Computed values

MACE-MPA-0 (machine-learned potential) run on LiNbO3-type ZnSnO3 [R3c] finished: relative energy E_rel (reference: P2/c structure) = -141.3 meV per atom
DFT-PBEsol run on rhombohedral CdHgSSe [R3m], (0001) biaxial strain, ε = -1% finished: cell parameter a = 4.195 Å, lattice parameter c = 20.91 Å, mass per unit volume = 6.629 g cm⁻³, mean NN distance = 2.553 Å, minimum first-shell distance around S = 2.521 Å, maximum distance from S to its first-shell neighbors = 2.559 Å
DFT (LDA) run on NiSnO₂Cl₂, two-dimensional (2D) nanosheet, uniaxial Δa/a_0 = -0.75%, with a the shortest lattice vector finished: cell parameter a = 3.309 Å, b lattice parameter = 3.970 Å, mean NN distance = 2.147 Å, thickness between the outermost atoms = 5.166 Å, minimum first-shell distance around O = 2.013 Å, maximum distance from O to its first-shell neighbors = 2.198 Å
GFN1-xTB (tight binding) run on fluorite-type CoSi₂, 10 GPa finished: lowest optical phonon frequency at Γ (imaginary shown as negative) = 359.3 cm^-1
PW91 run on tetragonal ordered Hf₀.₄Zr₀.₆O₂ [I4/mmm] (remark: doubtful) finished: harmonic average of the effective mass of holes over crystal directions = 0.723 m_e
DFT-PBEsol run on hexagonal ordered Ge₁.₅Si₁.₅N₄ [P-6], (0001) biaxial strain, ε = -1.2% finished: strain energy = 4.770 meV per atom, mean in-plane stress σ_∥ (positive = tensile) = -5.655 GPa
DFT-PBEsol run on L10 NiFe [P4/mmm], +2% biaxial strain in the (001) plane, other dimensions held finished: mean NN distance = 2.507 Å, minimum first-shell distance around Fe = 2.507 Å, maximum distance from Fe to its first-shell neighbors = 2.522 Å
DFT-PBE run on trigonal ordered MgSe₀.₂₅Te₀.₇₅ [P3m1], (0001) biaxial strain, ε = -0.75% finished: lowest optical phonon frequency at Γ (imaginary shown as negative) = 30.81 cm^-1, mean clamped-ion dielectric constant = 5.356
PET-OMat-S (machine-learned potential) run on hexagonal AlVN₂H [P-6m2] finished: C44 = 37.18 GPa
DFT-PBE run on orthorhombic ScTaO₄ [Cmc2₁] (remark: doubtful) finished: conduction-band effective mass = 2.13 m_e
DFT-r2SCAN run on monoclinic ZrWTe₄ [Pc] finished: average Te-site bond length (first coordination sphere) = 3.054 Å
PBE+D3 run on perovskite CsCdF₃ finished: average volume per atom = 18.7 Å^3/atom
DFT-PBEsol run on trigonal Co₂Cu [P-3m1], under biaxial strain of +2% in the (0001) plane, other dimensions fixed finished: electronic DOS in a window of about ±0.2 eV centered on the Fermi energy = 0.742 states/eV per atom, ⟨v_F⟩ = 3.716 10⁵ m/s, spin polarization ratio near the Fermi energy = -55.55 %, largest local spin magnetic moment μ_spin = 1.614 μ_B, mean in-plane stress σ_∥ (positive = tensile) = 9.226 GPa
EAM (force field) run on D022 TiAl₃ [I4/mmm] (remark: doubtful: it relaxed to a cell whose proportions differ from the given one's by over 8%) finished: relative energy E_rel (reference: C2/m structure) = -89.71 meV per atom
rVV10 run on CaSe2 [I4/mmm], +2% uniaxial strain along [001] (remark: without LO-TO splitting) finished: highest-frequency Γ mode without LO–TO splitting = 234 cm^-1
DFT-PBEsol run on β-Ti finished: average volume per atom = 16.6 Å^3/atom [expt.: volume = 17.68 Å³/atom (298 K, diffraction)]
PET-OMat-S (machine-learned potential) run on cubic ZnCo₂Te₄ [Fd-3m] finished: lowest optical phonon frequency at Γ (imaginary shown as negative) = 74.71 cm^-1
DFT (LDA) run on cubic LiAgPtSn [F-43m] finished: theoretical energy gap = 0.00 eV
DFT-PBEsol run on tetragonal Tl₂PBr [P4/mmm] finished: theoretical energy gap = 0.00 eV
DFT-PBE run on half-Heusler TaFeSb, +3% uniaxial deformation along [110], cell otherwise fixed finished: conduction-band effective mass = 0.35 m_e
rev-vdW-DF2 run on rhombohedral GeBi₂Te₄ [R-3m], 1.5 GPa finished: cell parameter a = 4.319 Å, lattice parameter c = 40.70 Å, mass per unit volume = 7.584 g cm⁻³, mean NN distance = 3.028 Å, minimum first-shell distance around Te = 2.985 Å, maximum distance from Te to its first-shell neighbors = 3.243 Å [expt.: GeBi2Te4 (hexagonal, R-3m) at ambient pressure: a = 4.324, c = 41.38 Å; GeBi2Te4 (trigonal, R-3m) at ambient pressure: density = 7.512 g/cm³ (X-ray density)]
DFT-PBE run on orthorhombic Au₃PdCu₄Sn₄ [Amm2], uniaxial [100] strain of -1.5% finished: electronic DOS in a window of about ±0.4 eV centered on the Fermi energy = 0.321 states/eV per atom, longitudinal stress in uniaxial tension (+) or compression (−) = -1.835 GPa
DFT-r2SCAN run on tetragonal WO₃ [P4/ncc] finished: average volume per atom = 13.6 Å^3/atom [expt.: volume = 13.74 Å³/atom (diffraction)]
DFT-r2SCAN run on rhombohedral ordered CoGe₀.₂₅Si₀.₇₅ [R3], uniaxial [11-20] strain of +1% finished: average volume per atom = 10.9 Å^3/atom